DFT results

With HSE, we obtain for Ca3HgTe3Se (space group Pm-3m) a theoretical band gap of 0.00 eV.
With r²SCAN, we obtain for the (11-20) surface of Ti3Nb2Ru2 (space group R-3m) a surface energy per unit area of 2.37 J/m².
With r²SCAN+U, we obtain for cubic hafnium pyrovanadate (space group Pa-3, cubic) (element: O) an energy to create one oxygen vacancy on a crystal facet of 3.25 eV.
With r²SCAN+rVV10, we obtain for SnSbTeSeI (space group P321, trigonal) a net spin moment of 0.00 μ_B/atom.
With r²SCAN+rVV10, we obtain for Tl3CaHgTa3O14 (space group C2/c, monoclinic) a formation energy from the elements of -2.19 eV/atom.
With r²SCAN, we obtain for Ba7Hf4O13 (space group I4/mmm) a bulk modulus B_0 of 66 GPa.
With r²SCAN, we obtain for the (011) surface of MnP-type NiSi (space group Pnma) a molecular H2S adsorption energy (DFT, r2SCAN) of -0.35 eV.
With r²SCAN+rVV10, we obtain for BaCO3 (space group R3m) a shear modulus μ of 23 GPa and an elastic modulus of 60 GPa.
Calculations on Ho2Zn(SO4)2(TeO3)2 (space group P-1, triclinic) with HSE (remark: 4f levels left out) yield a theoretical minimum direct energy gap of 5.99 eV and a theoretical energy gap including spin-orbit interaction of 5.81 eV.
In the lab, BaSi2O5 (Pnma) shows a volume of 15.05 Å³/atom (diffraction). With r²SCAN, we obtain for orthorhombic barium disilicate a cell volume per atom of 15.1 Å^3/atom.
With r²SCAN, we obtain for Y2BeAl2O7 (space group P-421m, tetragonal) a cell volume per atom of 11.5 Å^3/atom.
With r²SCAN, we obtain for OsC2O2I2 (space group Pbca) a net spin moment of 0.00 μ_B/atom.
Calculations on NiGa3 (space group P-3m1, trigonal) with r²SCAN yield a shear modulus μ of 41 GPa and an elastic modulus of 106 GPa.
Calculations on a K_Ra center in Ra2MgH2S2 (space group P-4m2, tetragonal) with the study of a defect (r²SCAN, against HSE06's band edges) yield a dopant formation energy ΔE_f at E_F = E_VBM + E_g/2 of 0.75 eV.
Calculations on Sc2CuAs (space group Cmcm, orthorhombic) with r²SCAN yield a cell volume per atom of 19.6 Å^3/atom.
Calculations on hexagonal-diamond germanium (space group P63/mmc, hexagonal) with HSE yield a theoretical minimum direct energy gap of 0.39 eV and a theoretical energy gap including spin-orbit interaction of 0.28 eV.